Computed values

compound; space group; system; functional; result; experiment
BaMn2O4; P21/m; -; r²SCAN; "ρ 5.33 g cm⁻³; E_hull (compound itself excluded from the hull) 21 meV atom⁻¹; E_coh per atom 5.23 eV/atom"; -
Cu₄LaY₅; P4/m; -; r²SCAN; magnetic moment per atom 0.00 Bohr magnetons per atom; -
CNb₃Zn; Cmcm; -; r²SCAN; theoretical E_gap 0.00 eV; -
HfGeTe4; Cmc21; (010) surface; r2SCAN+rVV10; ionization energy 4.83 eV; -
smirnite (Bi₂O₅Te); -; -; r2SCANh; atomic volume 16.7 Å3/atom; volume = 16.48 Å³/atom (diffraction)
HfIn₂O₅; Pnma; -; r²SCAN; "elastic shear modulus 63 GPa; Young's modulus (Y) 168 GPa"; -
SnTi₃; Pm3̄n; -; r²SCAN; bulk modulus 116 GPa; -
FeSi-type osmium monosilicide; P2₁3; -; r²SCAN; atomic volume 13.5 Å3/atom; volume = 13.22 Å³/atom (diffraction)